Relaxed structures from a DFT study of Ir on Cd's site in CdTe (F-43m)

They can include metastable forms and reference structures, such as a clean host or a free molecule. Learned potentials proposed many of the starting structures, and made any amorphous part.

A periodic cell (Cd63IrTe64, atomic moments summing to 2.2 μB), relaxed in r2SCAN+rVV10:
128
Lattice="-13.0339 0 13.0339 0 13.0339 13.0339 -13.0339 13.0339 0" pbc="T T T"
Cd -3.225 0.001 3.227
Cd -13.043 9.811 3.232
Cd -3.261 6.515 3.261
Cd -6.52 9.776 3.261
Te -4.889 4.884 4.888
Te -8.147 8.141 4.888
Te -11.403 11.409 4.884
Te -14.659 14.663 4.888
Cd -3.256 3.261 6.519
Cd -6.517 6.514 6.517
Cd -9.775 9.775 6.513
Cd -3.26 9.776 6.522
Cd -13.033 13.032 6.519
Te -8.146 4.884 8.145
Te -11.406 8.141 8.142
Te -4.888 8.142 8.147
Te -14.663 11.4 8.147
Te -8.145 11.405 8.141
Te -17.92 14.66 8.146
Te -11.402 14.662 8.147
Te -14.659 17.924 8.148
Cd -9.808 0.002 9.809
Cd -6.514 3.26 9.777
Cd -9.774 6.515 9.772
Cd -3.254 6.523 9.779
Cd -13.033 9.771 9.775
Cd -6.515 9.776 9.774
Cd -16.291 13.032 9.777
Cd -9.774 13.031 9.775
Cd -13.033 16.292 9.777
Cd -6.514 16.294 9.778
Cd -9.776 19.556 9.777
Te -11.404 4.885 11.403
Te -14.663 8.141 11.405
Te -8.143 8.141 11.404
Te -17.921 11.4 11.405
Te -11.404 11.4 11.405
Te -4.886 11.408 11.402
Te -21.178 14.662 11.408
Te -14.662 14.661 11.406
Te -8.147 14.662 11.405
Te -17.919 17.924 11.408
Te -11.408 17.925 11.406
Te -14.661 21.19 11.406
Cd -13.034 6.512 13.034
Cd -22.837 9.811 13.027
Cd -16.293 9.77 13.036
Cd -9.775 9.77 13.034
Cd -3.232 9.81 13.041
Cd -19.549 13.031 13.035
Cd -13.034 13.03 13.035
Cd -6.518 13.031 13.034
Cd -22.848 16.254 13.039
Cd -16.293 16.291 13.035
Cd -9.778 16.293 13.032
Cd -19.553 19.547 13.041
Cd -13.035 19.558 13.035
Ir -13.036 26.05 13.033
Te -24.552 14.547 14.548
Te -14.559 24.54 14.558
Te -14.665 4.885 14.664
Te -17.926 8.141 14.664
Te -11.405 8.141 14.665
Te -21.183 11.408 14.666
Te -14.665 11.399 14.665
Te -8.147 11.4 14.664
Te -17.922 14.662 14.665
Te -11.405 14.661 14.664
Te -4.888 14.661 14.661
Te -21.2 17.901 14.653
Te -14.665 17.924 14.66
Te -8.15 17.923 14.661
Te -17.91 21.194 14.657
Te -11.407 21.189 14.662
Cd -13.035 9.771 16.294
Cd -16.294 13.031 16.294
Cd -9.776 13.032 16.293
Cd -22.845 13.052 16.256
Cd -26.06 16.253 16.252
Cd -19.555 16.294 16.29
Cd -13.037 16.293 16.29
Cd -6.52 16.294 16.291
Cd -22.81 19.544 16.292
Cd -16.293 19.556 16.292
Cd -9.781 19.556 16.29
Cd -19.548 22.809 16.295
Te -14.663 8.142 17.927
Te -17.925 11.406 17.928
Te -11.405 11.4 17.922
Te -21.195 14.659 17.907
Te -14.666 14.663 17.921
Te -8.146 14.659 17.923
Te -24.448 17.901 17.902
Te -17.922 17.92 17.919
Te -11.41 17.923 17.921
Te -21.182 21.176 17.921
Te -14.658 21.194 17.91
Te -17.904 24.447 17.905
Cd -13.036 13.032 19.55
Cd -22.811 16.294 19.548
Cd -9.778 16.294 19.549
Cd -26.06 19.548 19.548
Cd -16.295 22.809 19.549
Cd -19.552 13.045 19.551
Cd -16.292 16.295 19.554
Cd -19.551 19.55 19.552
Cd -13.043 19.548 19.553
Cd -22.807 22.81 19.555
Cd -19.55 26.062 19.552
Te -14.666 11.408 21.184
Te -17.907 14.659 21.195
Te -11.409 14.663 21.18
Te -21.182 17.92 21.183
Te -14.655 17.902 21.2
Te -24.444 21.193 21.192
Te -17.921 21.176 21.183
Te -21.197 24.447 21.198
Cd -13.025 9.811 22.836
Cd -16.258 13.051 22.844
Cd -13.042 16.254 22.848
Cd -16.292 19.544 22.811
Cd -19.555 22.81 22.808
Te -17.903 17.902 24.449
Te -21.193 21.194 24.446
Te -24.543 24.541 24.545
Te -14.552 14.548 24.551
Cd -16.254 16.254 26.062
Cd -19.55 19.548 26.061

A periodic cell (Cd63IrTe64, charge +2, atomic moments summing to 0.7 μB), relaxed in r2SCAN+rVV10:
128
Lattice="-13.0339 0 13.0339 0 13.0339 13.0339 -13.0339 13.0339 0" pbc="T T T"
Cd -9.795 9.828 0.046
Cd -3.252 6.484 3.25
Cd -12.988 9.826 3.25
Cd -3.259 0.079 3.262
Cd -9.778 6.523 3.256
Cd -6.492 9.74 3.273
Cd -9.712 12.975 3.328
Cd -13.053 16.268 3.277
Te -4.885 4.87 4.883
Te -8.146 8.134 4.89
Te -11.395 11.407 4.928
Te -14.642 14.649 4.921
Cd -6.517 0.007 6.519
Cd -3.264 3.273 6.54
Cd -6.521 6.496 6.515
Cd -9.761 9.74 6.546
Cd -3.278 9.738 6.488
Cd -16.285 9.788 6.526
Cd -6.518 13.025 6.517
Cd -9.775 16.301 6.544
Cd -13.021 13.024 6.576
Te -4.893 8.131 8.143
Te -8.15 11.406 8.15
Te -8.152 4.87 8.15
Te -11.412 8.123 8.161
Te -14.661 11.395 8.168
Te -17.917 14.655 8.155
Te -11.399 14.674 8.165
Te -14.654 17.929 8.156
Cd -3.326 12.973 9.707
Cd -9.776 0.079 9.775
Cd -16.294 6.523 9.775
Cd -9.786 6.484 9.784
Cd -3.258 6.524 9.778
Cd -6.546 9.739 9.758
Cd -19.545 9.787 9.785
Cd -13.028 9.765 9.791
Cd -0.047 9.827 9.789
Cd -16.28 13.038 9.79
Cd -9.784 13.025 9.784
Cd -19.533 16.307 9.775
Cd -13.037 16.295 9.791
Cd -6.539 16.301 9.779
Cd -9.787 19.572 9.79
Te -11.425 4.837 11.426
Te -14.661 8.13 11.408
Te -8.161 8.123 11.411
Te -17.903 11.395 11.409
Te -11.408 11.399 11.408
Te -4.923 11.405 11.394
Te -21.152 14.648 11.429
Te -14.658 14.665 11.414
Te -8.163 14.672 11.399
Te -17.915 17.929 11.417
Te -11.405 17.933 11.406
Te -14.651 21.2 11.417
Ir -13.037 0.097 13.036
Cd -13.034 6.516 13.034
Cd -16.278 9.764 13.04
Cd -9.79 9.764 13.028
Cd -3.243 9.828 12.99
Cd -13.035 13.028 13.035
Cd -6.573 13.02 13.018
Cd -22.802 16.261 13.021
Cd -16.28 16.295 13.035
Cd -9.79 16.294 13.036
Cd -13.035 19.541 13.034
Cd -19.543 19.56 13.043
Cd -19.498 13.021 13.05
Cd -3.261 16.254 13.05
Te -14.487 24.633 14.497
Te -14.642 4.837 14.643
Te -24.516 14.455 14.599
Te -4.917 14.645 14.64
Te -17.908 8.124 14.658
Te -11.407 8.13 14.662
Te -21.149 11.406 14.675
Te -14.661 11.399 14.662
Te -8.166 11.393 14.661
Te -17.906 14.672 14.67
Te -11.413 14.664 14.657
Te -21.198 17.901 14.668
Te -14.663 17.932 14.664
Te -8.155 17.927 14.654
Te -17.886 21.232 14.653
Te -11.419 21.199 14.653
Cd -9.773 6.525 16.296
Cd -13.04 9.763 16.279
Cd -6.522 9.789 16.286
Cd -16.286 13.025 16.285
Cd -9.789 13.037 16.279
Cd -19.527 16.302 16.293
Cd -13.034 16.295 16.28
Cd -6.537 16.304 16.294
Cd -16.281 19.572 16.282
Te -14.659 8.123 17.908
Te -17.922 11.405 17.918
Te -11.408 11.393 17.902
Te -21.176 14.691 17.928
Te -14.671 14.672 17.905
Te -8.152 14.653 17.914
Te -24.434 17.903 17.909
Te -11.415 17.928 17.915
Te -17.916 17.951 17.917
Te -21.178 21.192 17.924
Te -14.653 21.231 17.889
Te -17.89 24.449 17.893
Cd -9.782 9.789 19.545
Cd -13.051 13.019 19.494
Cd -16.291 16.301 19.527
Cd -9.773 16.304 19.529
Cd -13.041 19.559 19.542
Cd -26.062 19.561 19.563
Cd -19.551 19.564 19.553
Te -14.676 11.403 21.143
Te -11.427 14.645 21.147
Te -17.928 14.69 21.175
Te -14.667 17.902 21.196
Te -21.186 17.951 21.19
Te -24.448 21.233 21.217
Te -17.923 21.19 21.181
Te -21.211 24.449 21.213
Cd -13.013 16.266 22.793
Te -17.901 17.897 24.44
Te -14.584 14.455 24.498
Te -21.216 21.232 24.454
Te -24.617 24.64 24.61
Cd -19.558 19.556 26.062

A periodic cell (Cd26IrTe27, charge +3), relaxed in HSE06:
54
Lattice="9.7754 0 -9.7754 0 9.7754 -9.7754 9.7754 9.7754 0" pbc="T T T"
Te 11.19 11.212 -18.144
Te 18.051 18.07 -18.055
Te 14.66 14.634 -17.921
Te 11.391 8.157 -14.652
Te 14.664 11.404 -14.662
Te 11.403 14.635 -14.665
Te 17.918 14.636 -14.666
Te 14.66 17.863 -14.667
Te 8.15 11.369 -14.639
Cd 6.539 6.502 -13.012
Cd 9.776 9.769 -12.986
Cd 13.018 13.009 -13.023
Te 11.399 4.913 -11.402
Te 8.142 8.127 -11.411
Te 14.648 8.159 -11.392
Te 4.915 11.37 -11.401
Te 11.399 11.394 -11.404
Te 8.159 14.641 -11.391
Te 14.661 14.635 -11.409
Te 11.278 18.071 -11.269
Te 18.129 11.231 -11.191
Cd 9.775 6.56 -9.776
Cd 6.568 9.77 -9.775
Cd 12.982 9.769 -9.777
Cd 9.774 12.996 -9.776
Ir 9.766 19.462 -9.784
Cd 6.474 3.295 -9.662
Cd 3.3 6.483 -9.693
Te 8.149 4.912 -8.153
Te 4.904 8.156 -8.16
Te 14.633 11.371 -8.154
Te 11.388 14.639 -8.163
Te 11.404 8.127 -8.144
Te 8.148 11.394 -8.15
Cd 9.772 9.769 -6.564
Cd 6.454 0.077 -6.458
Cd 3.265 3.277 -6.51
Cd 9.66 3.294 -6.477
Cd 0.08 6.483 -6.478
Cd 6.496 6.528 -6.489
Cd 13.008 6.5 -6.542
Cd 3.284 9.708 -6.494
Cd 6.529 13.009 -6.53
Te 4.886 4.876 -4.89
Te 8.158 8.159 -4.898
Te 11.397 11.371 -4.917
Cd 3.32 0.078 -3.321
Cd 0.114 3.296 -3.301
Cd 6.51 3.279 -3.267
Cd 3.285 6.528 -3.282
Cd 9.697 6.484 -3.297
Cd 6.502 9.717 -3.271
Cd 3.3 3.294 -0.116
Cd 6.476 6.483 -0.081

A periodic cell (Cd26IrTe27, charge +2, net moment 1 μB), relaxed in HSE06:
54
Lattice="9.7754 0 -9.7754 0 9.7754 -9.7754 9.7754 9.7754 0" pbc="T T T"
Te 18.075 18.12 -18.079
Te 11.322 11.177 -17.996
Te 14.676 14.686 -17.928
Cd 9.753 13.03 -16.247
Te 14.664 11.459 -14.66
Te 17.933 14.683 -14.671
Te 14.666 17.936 -14.661
Te 11.42 8.143 -14.619
Te 8.171 11.388 -14.618
Te 11.403 14.687 -14.647
Cd 6.525 6.535 -13.023
Cd 9.79 9.763 -12.977
Cd 13.018 13.061 -13.007
Te 11.386 4.823 -11.386
Te 8.159 8.117 -11.39
Te 14.617 8.135 -11.423
Te 4.928 11.386 -11.378
Te 11.4 11.418 -11.399
Te 8.16 14.684 -11.392
Te 14.658 14.681 -11.388
Te 18.002 11.158 -11.33
Te 11.245 18.119 -11.254
Ir 9.777 0.058 -9.774
Cd 9.774 6.493 -9.774
Cd 6.57 9.761 -9.759
Cd 12.979 9.757 -9.791
Cd 3.294 13.024 -9.797
Cd 9.773 13.036 -9.776
Cd 3.263 6.566 -9.713
Cd 16.269 13.012 -9.744
Te 8.164 4.822 -8.162
Te 11.39 8.114 -8.159
Te 8.149 11.418 -8.151
Te 14.619 11.381 -8.173
Te 11.387 14.682 -8.162
Te 4.927 8.143 -8.129
Cd 9.758 9.758 -6.571
Cd 6.495 0.119 -6.489
Cd 3.245 3.287 -6.534
Cd 6.52 6.449 -6.526
Cd 13.031 6.539 -6.522
Cd 0.061 6.566 -6.509
Cd 6.54 13.061 -6.534
Cd 3.332 9.715 -6.439
Te 4.884 4.849 -4.89
Te 8.126 8.134 -4.935
Te 11.379 11.382 -4.935
Cd 3.285 0.118 -3.284
Cd 3.25 6.449 -3.252
Cd 9.72 6.565 -3.265
Cd 6.44 9.703 -3.336
Cd 9.809 13.019 -3.291
Cd 6.529 3.29 -3.243
Cd 6.515 6.566 -0.057

A periodic cell (Cd26IrTe27, charge +1), relaxed in HSE06:
54
Lattice="9.7754 0 -9.7754 0 9.7754 -9.7754 9.7754 9.7754 0" pbc="T T T"
Te 18.145 18.191 -18.147
Te 14.69 14.708 -17.95
Te 11.426 11.117 -17.886
Cd 9.817 6.628 -16.337
Cd 9.818 12.982 -16.272
Cd 16.322 13.09 -16.314
Te 14.667 11.488 -14.658
Te 17.954 14.706 -14.683
Te 14.664 17.961 -14.662
Te 11.431 8.119 -14.603
Te 8.173 11.387 -14.63
Te 11.383 14.711 -14.632
Cd 6.512 6.529 -13.036
Cd 9.792 9.762 -12.991
Cd 6.529 13.048 -13.017
Cd 13.015 13.09 -12.998
Te 11.367 4.768 -11.369
Te 8.156 8.114 -11.392
Te 14.6 8.11 -11.434
Te 17.898 11.089 -11.437
Te 4.915 11.385 -11.376
Te 11.401 11.419 -11.399
Te 8.155 14.686 -11.399
Te 14.646 14.705 -11.365
Te 11.177 18.189 -11.186
Ir 9.78 0.267 -9.776
Cd 9.775 6.482 -9.774
Cd 16.345 6.626 -9.814
Cd 6.555 9.762 -9.756
Cd 12.994 9.756 -9.792
Cd 16.3 12.959 -9.814
Cd 9.774 13.052 -9.776
Cd 3.208 6.628 -9.733
Cd 3.265 12.973 -9.731
Te 8.182 4.768 -8.181
Te 11.392 8.111 -8.157
Te 14.632 11.381 -8.177
Te 11.392 14.686 -8.157
Te 4.941 8.12 -8.118
Te 8.149 11.419 -8.15
Cd 6.546 6.405 -6.558
Cd 9.757 9.758 -6.556
Cd 6.544 0.08 -6.54
Cd 13.043 6.532 -6.511
Cd 13.021 13.048 -6.535
Cd 3.381 9.698 -6.388
Te 8.115 8.108 -4.955
Te 4.885 4.841 -4.89
Te 11.377 11.383 -4.924
Cd 6.39 9.678 -3.387
Cd 9.74 12.966 -3.262
Cd 3.234 0.08 -3.235
Cd 3.221 6.404 -3.225
Cd 9.738 6.627 -3.213

A periodic cell (Cd26IrTe27, net moment 3 μB), relaxed in HSE06:
54
Lattice="9.7754 0 -9.7754 0 9.7754 -9.7754 9.7754 9.7754 0" pbc="T T T"
Cd 13.002 13.004 -19.543
Te 11.283 11.283 -18.047
Te 18.005 18.001 -18.005
Te 14.649 14.656 -17.933
Cd 9.768 6.55 -16.301
Cd 13.002 9.814 -16.325
Cd 9.787 13.003 -16.325
Cd 16.282 13.063 -16.28
Te 11.413 8.148 -14.668
Te 8.156 11.397 -14.655
Te 14.661 11.4 -14.665
Te 11.395 14.655 -14.677
Te 17.931 14.658 -14.65
Te 14.664 17.927 -14.661
Cd 6.522 6.532 -13.028
Cd 9.792 9.778 -13.023
Cd 16.322 9.814 -13.001
Cd 6.532 13.047 -13.021
Cd 19.544 13.006 -13.001
Cd 13.046 13.062 -13.044
Te 11.408 4.878 -11.41
Te 8.153 8.144 -11.397
Te 14.666 8.146 -11.413
Te 4.897 11.398 -11.397
Te 11.413 11.415 -11.412
Te 8.153 14.673 -11.398
Te 14.676 14.658 -11.394
Te 18.037 11.287 -11.285
Te 11.322 18.002 -11.32
Cd 6.548 3.231 -9.777
Cd 3.249 6.548 -9.78
Cd 9.777 6.508 -9.773
Cd 16.304 6.548 -9.765
Cd 6.526 9.779 -9.76
Cd 13.027 9.776 -9.786
Cd 9.777 13.039 -9.774
Ir 9.771 19.493 -9.779
Te 14.653 11.396 -8.153
Te 11.397 14.672 -8.152
Te 8.142 4.878 -8.14
Te 4.885 8.147 -8.137
Te 11.399 8.141 -8.15
Te 8.138 11.416 -8.137
Cd 6.538 0.019 -6.532
Cd 6.509 6.521 -6.503
Cd 13.036 6.529 -6.515
Cd 9.762 9.776 -6.524
Cd 13.02 13.044 -6.526
Te 4.885 4.865 -4.888
Te 8.138 8.147 -4.881
Te 11.394 11.395 -4.895
Cd 3.268 6.521 -3.266
Cd 3.241 0.02 -3.237
Cd 9.789 6.549 -3.247

A periodic cell (Cd26IrTe27, charge -1, net moment 2 μB), relaxed in HSE06:
54
Lattice="9.7754 0 -9.7754 0 9.7754 -9.7754 9.7754 9.7754 0" pbc="T T T"
Cd 13.01 12.972 -19.48
Cd 16.364 16.383 -19.502
Te 18.086 18.107 -18.098
Te 11.394 11.25 -17.926
Te 14.671 14.684 -17.944
Cd 19.498 16.389 -16.367
Cd 13.071 9.779 -16.255
Cd 9.844 12.974 -16.31
Cd 16.295 13.085 -16.29
Cd 13.046 16.301 -16.283
Cd 16.357 19.519 -16.349
Te 11.416 8.11 -14.658
Te 8.15 11.391 -14.661
Te 14.663 11.443 -14.663
Te 11.388 14.684 -14.656
Te 17.948 14.682 -14.666
Te 14.668 17.942 -14.659
Cd 13.005 6.466 -13.007
Cd 9.795 9.771 -13.04
Cd 6.533 13.039 -13.016
Cd 19.484 12.959 -13
Cd 13.038 13.084 -13.028
Cd 16.289 16.294 -13.034
Cd 9.828 16.383 -12.965
Cd 12.971 19.518 -12.976
Te 11.384 4.806 -11.387
Te 8.152 8.138 -11.396
Te 14.651 8.108 -11.42
Te 17.938 11.221 -11.39
Te 4.881 11.392 -11.405
Te 11.411 11.406 -11.407
Te 8.149 14.683 -11.403
Te 14.66 14.681 -11.372
Te 11.23 18.105 -11.241
Ir 9.786 0.214 -9.768
Cd 9.777 6.491 -9.772
Cd 6.502 9.774 -9.762
Cd 13.05 9.77 -9.787
Cd 9.774 13.05 -9.775
Cd 16.329 12.956 -9.841
Cd 12.958 16.386 -9.825
Te 8.162 4.806 -8.164
Te 11.399 8.137 -8.151
Te 11.397 14.683 -8.151
Te 4.892 8.111 -8.135
Te 8.137 11.406 -8.143
Te 14.664 11.392 -8.145
Cd 6.541 6.468 -6.546
Cd 9.757 9.769 -6.506
Cd 13.018 13.044 -6.531
Te 4.887 4.861 -4.888
Te 8.129 8.107 -4.899
Te 11.4 11.39 -4.892
Cd 6.48 9.775 -3.296

A periodic cell (Cd26IrTe27, charge -3), relaxed in HSE06:
54
Lattice="9.7754 0 -9.7754 0 9.7754 -9.7754 9.7754 9.7754 0" pbc="T T T"
Cd 12.913 12.921 -19.411
Cd 16.335 16.35 -19.443
Te 11.166 11.172 -18.129
Te 17.987 18.035 -17.993
Te 14.635 14.627 -17.943
Cd 12.936 9.934 -16.386
Cd 9.891 12.936 -16.392
Cd 16.262 13.063 -16.258
Cd 13.033 16.254 -16.294
Cd 19.445 16.354 -16.339
Cd 16.303 19.48 -16.304
Te 11.4 8.15 -14.704
Te 8.123 11.416 -14.68
Te 14.662 11.369 -14.664
Te 11.381 14.634 -14.684
Te 17.941 14.632 -14.636
Te 14.641 17.866 -14.642
Cd 9.773 9.787 -13.07
Cd 13.064 13.057 -13.068
Cd 13.005 6.561 -13.005
Cd 6.527 13.058 -13.005
Cd 16.301 16.262 -13.03
Cd 9.898 16.356 -12.974
Cd 12.975 19.468 -12.967
Cd 16.382 9.929 -12.934
Cd 19.412 12.92 -12.914
Te 11.409 4.835 -11.414
Te 8.151 8.142 -11.393
Te 14.699 8.149 -11.4
Te 4.856 11.413 -11.408
Te 11.405 11.408 -11.406
Te 14.679 14.639 -11.391
Te 8.148 14.711 -11.397
Te 11.273 18.055 -11.271
Te 18.121 11.175 -11.168
Cd 16.385 12.941 -9.889
Cd 12.981 16.358 -9.889
Cd 9.775 6.458 -9.771
Cd 6.477 9.788 -9.767
Cd 13.069 9.786 -9.768
Cd 9.774 13.082 -9.769
Ir 9.737 19.377 -9.739
Te 8.124 4.849 -8.128
Te 11.394 8.137 -8.147
Te 4.838 8.15 -8.145
Te 8.144 11.405 -8.137
Te 14.675 11.418 -8.124
Te 11.402 14.71 -8.146
Cd 3.237 3.286 -6.514
Cd 6.535 6.575 -6.527
Cd 9.776 9.784 -6.467
Te 4.886 4.915 -4.879
Te 8.149 8.15 -4.831
Te 11.411 11.413 -4.85

A periodic cell (Cd26IrTe27, charge -2, net moment 1 μB), relaxed in HSE06:
54
Lattice="9.7754 0 -9.7754 0 9.7754 -9.7754 9.7754 9.7754 0" pbc="T T T"
Cd 12.965 12.984 -19.461
Cd 16.337 16.31 -19.475
Te 11.292 11.26 -18.05
Te 18.079 17.962 -18.072
Te 14.642 14.653 -17.911
Cd 9.862 12.974 -16.361
Cd 16.395 19.45 -16.387
Cd 12.969 9.854 -16.343
Cd 16.264 13.042 -16.265
Cd 13.045 16.299 -16.262
Cd 19.483 16.308 -16.329
Te 11.393 8.126 -14.682
Te 8.143 11.386 -14.698
Te 14.654 11.372 -14.659
Te 11.388 14.66 -14.659
Te 17.903 14.659 -14.644
Te 14.648 17.964 -14.648
Cd 9.775 9.777 -13.057
Cd 13.018 6.544 -13.009
Cd 16.343 9.849 -12.978
Cd 6.51 13.005 -13.038
Cd 13.053 13.047 -13.049
Cd 19.469 12.994 -12.973
Cd 16.263 16.306 -13.036
Cd 9.851 16.344 -12.943
Cd 12.913 19.47 -12.913
Te 11.401 4.861 -11.401
Te 8.141 8.144 -11.395
Te 14.688 8.128 -11.391
Te 4.851 11.392 -11.401
Te 11.406 11.394 -11.404
Te 8.131 14.639 -11.413
Te 14.654 14.665 -11.384
Te 18.046 11.27 -11.312
Te 11.184 18.072 -11.19
Cd 16.365 12.976 -9.86
Cd 9.773 6.493 -9.768
Cd 6.48 9.78 -9.762
Cd 13.061 9.776 -9.772
Cd 9.771 13.052 -9.766
Cd 12.94 16.353 -9.843
Ir 9.694 0.067 -9.71
Te 8.141 4.856 -8.143
Te 4.854 8.127 -8.147
Te 11.399 8.141 -8.139
Te 8.135 11.392 -8.132
Te 14.704 11.384 -8.145
Te 11.417 14.637 -8.127
Cd 6.527 6.541 -6.525
Cd 9.768 9.776 -6.476
Cd 13.051 13.005 -6.507
Te 4.885 4.887 -4.881
Te 8.149 8.123 -4.856
Te 11.403 11.396 -4.855

A periodic cell (Cd26IrTe27, charge +1, net moment 2 μB), relaxed in HSE06:
54
Lattice="9.7754 0 -9.7754 0 9.7754 -9.7754 9.7754 9.7754 0" pbc="T T T"
Te 18.111 17.983 -18.094
Te 11.27 11.295 -18.043
Te 14.666 14.68 -17.921
Cd 13.007 9.804 -16.313
Cd 16.289 13.044 -16.29
Te 11.418 8.149 -14.664
Te 8.176 11.383 -14.665
Te 14.661 11.408 -14.664
Te 11.41 14.68 -14.658
Te 17.915 14.681 -14.669
Te 14.663 17.976 -14.662
Cd 9.793 3.287 -13.036
Cd 6.512 6.556 -13.035
Cd 9.794 9.765 -13.013
Cd 16.317 9.804 -13.014
Cd 6.505 13.003 -13.04
Cd 13.037 13.044 -13.032
Te 11.41 4.896 -11.409
Te 8.15 8.141 -11.398
Te 14.675 8.151 -11.414
Te 4.879 11.381 -11.373
Te 11.413 11.402 -11.41
Te 8.141 14.616 -11.409
Te 14.656 14.681 -11.404
Te 18.049 11.303 -11.291
Te 11.216 17.986 -11.229
Cd 6.524 3.281 -9.761
Cd 13.025 3.277 -9.784
Cd 9.777 6.519 -9.774
Cd 6.534 9.765 -9.756
Cd 13.019 9.763 -9.791
Ir 19.543 9.779 -9.781
Cd 9.777 13.012 -9.773
Cd 3.246 6.52 -9.721
Te 11.4 8.14 -8.151
Te 14.672 11.378 -8.177
Te 8.142 4.896 -8.141
Te 4.878 8.152 -8.134
Te 8.137 11.403 -8.138
Te 11.411 14.614 -8.139
Cd 6.578 0.039 -6.567
Cd 9.763 3.283 -6.517
Cd 0.058 6.512 -6.517
Cd 6.496 6.523 -6.498
Cd 13.042 6.555 -6.51
Cd 9.759 9.764 -6.534
Cd 13.05 13 -6.506
Te 4.888 4.853 -4.888
Te 8.133 8.149 -4.884
Te 11.374 11.382 -4.885
Cd 3.284 6.523 -3.272
Cd 9.725 6.513 -3.253
Cd 3.202 0.041 -3.202
Cd 6.532 6.518 -0.046

A periodic cell (Cd26IrTe27, net moment 1 μB), relaxed in HSE06:
54
Lattice="9.7754 0 -9.7754 0 9.7754 -9.7754 9.7754 9.7754 0" pbc="T T T"
Cd 13.022 13.009 -19.48
Te 18.158 18.053 -18.146
Te 11.392 11.249 -17.915
Te 14.678 14.712 -17.924
Cd 6.617 9.777 -16.378
Cd 9.833 13.014 -16.282
Cd 16.292 13.073 -16.29
Cd 13.05 16.334 -16.261
Cd 13.071 9.764 -16.231
Te 8.178 11.372 -14.664
Te 14.658 11.446 -14.652
Te 17.921 14.708 -14.673
Te 14.66 18.003 -14.652
Te 11.422 8.111 -14.635
Te 11.396 14.712 -14.627
Cd 6.488 6.552 -13.036
Cd 9.794 9.754 -13.012
Cd 6.511 12.988 -13.034
Cd 19.49 13.003 -13.029
Cd 13.029 13.075 -13.009
Te 11.383 4.808 -11.388
Te 8.151 8.125 -11.388
Te 14.642 8.11 -11.425
Te 17.952 11.215 -11.404
Te 4.874 11.379 -11.366
Te 11.406 11.402 -11.4
Te 8.129 14.628 -11.413
Te 14.64 14.707 -11.37
Te 11.147 18.079 -11.182
Ir 9.78 0.187 -9.758
Cd 9.775 6.478 -9.772
Cd 13.021 9.749 -9.792
Cd 6.527 9.761 -9.751
Cd 9.772 13.042 -9.771
Cd 16.319 12.984 -9.834
Cd 3.18 6.594 -9.745
Te 8.16 4.809 -8.16
Te 11.392 8.121 -8.153
Te 14.676 11.363 -8.179
Te 4.895 8.126 -8.122
Te 8.136 11.409 -8.137
Te 11.41 14.63 -8.13
Cd 0.016 6.573 -6.56
Cd 6.524 6.453 -6.539
Cd 9.754 9.757 -6.531
Cd 13.047 12.988 -6.52
Te 4.887 4.832 -4.89
Te 8.116 8.114 -4.917
Te 11.37 11.379 -4.89
Cd 6.471 9.756 -3.303
Cd 3.16 0.024 -3.164
Cd 3.243 6.446 -3.238
Cd 9.74 6.58 -3.202
Cd 6.574 6.577 -0.011

A periodic cell (Cd26IrTe27, charge +3), relaxed in DD-RSH-CAM with forces of up to 0.20 eV/Å left:
54
Lattice="9.7754 0 -9.7754 0 9.7754 -9.7754 9.7754 9.7754 0" pbc="T T T"
Te 11.175 11.199 -18.159
Te 18.061 18.084 -18.065
Te 14.66 14.634 -17.923
Te 11.391 8.159 -14.654
Te 14.664 11.4 -14.662
Te 11.401 14.635 -14.665
Te 17.921 14.636 -14.666
Te 14.66 17.863 -14.667
Te 8.152 11.369 -14.64
Cd 6.54 6.501 -13.012
Cd 9.777 9.769 -12.986
Cd 13.019 13.008 -13.024
Te 11.398 4.912 -11.401
Te 8.141 8.127 -11.412
Te 14.651 8.161 -11.392
Te 4.913 11.369 -11.4
Te 11.4 11.396 -11.405
Te 8.16 14.643 -11.39
Te 14.661 14.635 -11.407
Te 11.268 18.085 -11.258
Te 18.145 11.219 -11.176
Cd 9.775 6.56 -9.776
Cd 6.568 9.769 -9.774
Cd 12.981 9.769 -9.777
Cd 9.774 12.995 -9.776
Ir 9.766 19.459 -9.785
Cd 6.479 3.29 -9.665
Cd 3.296 6.487 -9.696
Te 8.15 4.912 -8.154
Te 4.901 8.159 -8.16
Te 14.634 11.37 -8.156
Te 11.387 14.642 -8.164
Te 11.405 8.127 -8.143
Te 8.147 11.396 -8.149
Cd 9.772 9.768 -6.565
Cd 6.457 0.075 -6.46
Cd 3.264 3.276 -6.511
Cd 9.665 3.288 -6.483
Cd 0.077 6.487 -6.482
Cd 6.497 6.529 -6.49
Cd 13.007 6.499 -6.542
Cd 3.277 9.714 -6.5
Cd 6.528 13.008 -6.529
Te 4.886 4.876 -4.89
Te 8.158 8.161 -4.895
Te 11.395 11.37 -4.915
Cd 3.317 0.076 -3.318
Cd 0.11 3.291 -3.296
Cd 6.511 3.277 -3.265
Cd 3.284 6.529 -3.281
Cd 9.701 6.488 -3.293
Cd 6.508 9.723 -3.265
Cd 3.294 3.288 -0.112
Cd 6.479 6.487 -0.077
